Task: estimate the SCAN result for NbIr3 in Pm-3m (+3% uniaxial deformation along [111]).
Answer: mean density of states in a window of roughly ±0.2 eV centred on E_F 0.346 states/eV per atom, average v_F 6.389 10⁵ m/s, strain energy E_s 25.67 meV/atom and uniaxial stress (tension positive) 18.71 GPa

Q: What does DFT-LDA give for Hf2ZrSeTe5 in P3m1?
A: The heat of formation is -0.93 eV atom⁻¹.

Q: What does DFT (PBEsol) give for V2MoCr in Fm-3m (uniaxially strained by +1.5% along [110], zero transverse strain)?
A: The calculated band gap E_g is 0.00 eV.

Q: What does OFR2 give for zinc-blende AlP in F-43m (-0.5% biaxial strain in the (110) plane)?
A: The volume is 20.2 Å³ per atom.

Task: estimate the DFT (r2SCAN) result for Ti2VPt in P4/mmm.
Answer: volume 15.1 Å³ per atom

Task: estimate the DFT (r2SCAN) result for ZrZnAlIn in Pmmm.
Answer: mean density of states in a window of roughly ±0.4 eV centred on E_F 0.251 states/eV per atom, ω_max(Γ) of the simulation cell 314.6 cm⁻¹ and energy relative to the composition-weighted average of ZrZnAl2 and ZrZnIn2 in their P4/mmm forms 26.02 meV/atom

Q: What does PET-OMat-S (machine-learned potential) give for Cd5Al3 in P4/mmm?
A: The heat of formation is 0.14 eV atom⁻¹.

Q: What does SOGGA give for ZnV2O6 in Amm2?
A: The heat of formation is -2.07 eV atom⁻¹.

Task: estimate the hybrid DFT (HSE06) result for InGa4As2P3 in R3m.
Answer: volume 22.4 Å³ per atom

Q: What does DFT (PBEsol) give for VHf2NbC4 in Pmmm?
A: The heat of formation is -0.70 eV atom⁻¹.

Task: estimate the PET-MAD-S 1.6 (machine-learned potential) result for In3AlPAs3 in Pmm2.
Answer: volume 26.2 Å³ per atom

Q: What does DFT (PBEsol) give for L12 Fe3Ge (biaxially strained by +1.6% in the (001) plane, cell otherwise fixed)?
A: The net magnetic moment μ is 1.58 μB/atom.
In the lab, unstrained Fe3Ge (cubic L1_2 (ε1), Pm-3m) shows a saturation moment per atom of 1.65 μB (0 K).

Task: estimate the EAM (force field) result for TiTaW2 in Pmmm.
Answer: wavenumber of the lowest-lying optical phonon at the Brillouin zone centre (negative if imaginary) 96.70 cm⁻¹

Q: What does HSE06+D3 give for N3Cl in Cmc2_1 (external pressure of 2 GPa)?
A: The calculated band gap E_g is 3.68 eV.

Task: estimate the DFT (r2SCAN) result for CoPt3Al4 in R3 (external pressure of 1.5 GPa).
Answer: volume 13.8 Å³ per atom

Task: estimate the M11 result for Cs2AgBiBr6 in Fm-3m (+1.5% biaxial strain in the (001) plane, other dimensions held).
Answer: calculated minimum vertical band gap 7.866 eV
Experimentally, Cs2AgBiBr6 (Fm-3m) has a smallest direct gap of 2.5 eV (film, optical absorption).

Q: What does DFT (PBEsol) give for CsLiSnBr4Cl2 in C2?
A: The v_t (polycrystal) is 1.165 km/s and the θ_D from elastic constants is 119.1 K.

Task: estimate the DFT (r2SCAN) result for Sr4Te3 in R-3m (at 2 GPa).
Answer: a 4.569 Å, length of lattice vector c 45.13 Å, crystallographic density D_x 4.476 g/cm³, ⟨d_NN⟩ 3.271 Å, minimum distance from Te to its nearest neighbors 3.267 Å and largest Te–ligand distance in the first coordination shell 3.284 Å

Q: What does MACE-MPA-0 (machine-learned potential) give for Sc2CoAl8 in P4/mmm?
A: The incompressibility is 104 GPa.

Task: estimate the hybrid DFT (HSE06) result for TiNbWAl in P4mm (external pressure of 2.5 GPa).
Answer: calculated band gap E_g 0.00 eV

Task: estimate the CAM-B3LYP result for HfO2 in Pca2_1.
Answer: calculated minimum vertical band gap 9.511 eV
Measurements on HfO2 (phase not stated) find a smallest direct gap of 5.9 eV.

Task: estimate the HISS result for Na2BaSrBi2 in P-4m2.
Answer: calculated minimum vertical band gap 1.607 eV, harmonic mean of the directional hole effective masses 1.017 m₀, isotropic shear modulus μ (Hill approximation) 11.09 GPa, isotropic Young's modulus in the Voigt–Reuss–Hill (VRH) scheme 28.60 GPa, stiffness matrix element C11 37.62 GPa and stiffness matrix element C12 17.17 GPa

Q: What does PET-OMat-S (machine-learned potential) give for MgAl2TiO6 in R-3?
A: The isotropic shear modulus μ (Hill approximation) is 85.14 GPa, the isotropic Young's modulus in the Voigt–Reuss–Hill (VRH) scheme is 210.7 GPa, the stiffness matrix element C11 is 371.5 GPa, the stiffness matrix element C12 is 102.2 GPa, the stiffness matrix element C13 is 41.31 GPa and the stiffness matrix element C33 is 183.2 GPa.

Task: estimate the DFT (r2SCAN) result for Ta3NbRh4In2 in Amm2.
Answer: mean density of states in a window of roughly ±0.2 eV centred on E_F 0.706 states/eV per atom

Task: estimate the AM05 result for Co10SiGe in C2/m.
Answer: net magnetic moment μ 1.05 μB/atom

Q: What does optB86b-vdW give for SrZn2O3 in Immm (-4.5% biaxial strain in the (001) plane, other dimensions held)?
A: The calculated minimum vertical band gap is 2.292 eV.

Task: estimate the GAM result for stannite Cu2HgGeS4 in I-42m (-1% biaxial strain in the (110) plane).
Answer: volume 21.1 Å³ per atom
Experimentally, unstrained Cu2HgGeS4 (I-42m) has a volume of 19.84 Å³/atom (diffraction).

Task: estimate the r2SCAN+rVV10 result for Zn5S2SeTe2 in Cm (-1% biaxial strain in the (001) plane).
Answer: volume 23.0 Å³ per atom

Q: What does MACE-MPA-0 (machine-learned potential) give for ZnAsP in I2_12_12_1 (remark: without LO-TO splitting)?
A: The highest Γ-point phonon frequency is 285 cm⁻¹.

Q: What does SevenNet-l3i5 (machine-learned potential) give for Pd4AuCuSn2 in Amm2?
A: The volume is 16.8 Å³ per atom.

Q: What does TM give for HfMoCu in P4/nmm (remark: doubtful: the cell isn't fully relaxed)?
A: The volume is 15.9 Å³ per atom.

Q: What does mTASK give for KTlS3 in Cmc2_1?
A: The m_e* is 0.46 m₀.